{"compound": "CsZr3F13", "space_group": "R-3m", "method": "r2SCAN+rVV10", "K0 [GPa]": 46}
{"compound": "Mo2O3", "space_group": "R-3c", "method": "DFT-r2SCAN", "K0 [GPa]": 294}
{"compound": "TiV3N4", "space_group": "P63/mmc", "method": "DFT-r2SCAN", "K0 [GPa]": 330}
{"compound": "MnAl4C4", "space_group": "P63/mmc", "method": "DFT-r2SCAN", "K0 [GPa]": 166}
{"compound": "Fe2OF4", "space_group": "Amm2", "method": "r2SCAN+U", "K0 [GPa]": 118}
{"compound": "Mg2SiO4", "space_group": "Cmc21", "method": "DFT-r2SCAN", "K0 [GPa]": 190, "expt.": "Mg2SiO4 (Pnma): bulk modulus 129 GPa"}
{"compound": "HfPtGe", "space_group": "Pnma", "method": "DFT-PBEsol", "K0 [GPa]": 194}
{"compound": "MgMn3Ni4", "space_group": "P4/mmm", "method": "DFT-r2SCAN", "K0 [GPa]": 135}
{"compound": "Li2NiSc2O5", "space_group": "R3m", "method": "DFT-r2SCAN", "K0 [GPa]": 122}
{"compound": "MnAl12", "space_group": "Im-3", "method": "DFT-r2SCAN", "K0 [GPa]": 82}
{"compound": "In2Cr2O7", "space_group": "Cc", "method": "DFT-r2SCAN", "K0 [GPa]": 178}
{"compound": "Mn4Fe2GaGe", "space_group": "Amm2", "method": "DFT-r2SCAN", "K0 [GPa]": 105}
{"compound": "Ti4GeN2", "space_group": "Cmcm", "method": "DFT-r2SCAN", "K0 [GPa]": 201}
{"compound": "ZnBeWMoN4", "space_group": "Pm", "method": "DFT-r2SCAN", "K0 [GPa]": 280}
{"compound": "InTi4N3", "space_group": "R-3m", "method": "DFT-r2SCAN", "K0 [GPa]": 200}
{"compound": "RuB", "space_group": "P-6m2", "method": "DFT-r2SCAN", "K0 [GPa]": 326, "expt.": "bulk modulus 261 GPa (powder)"}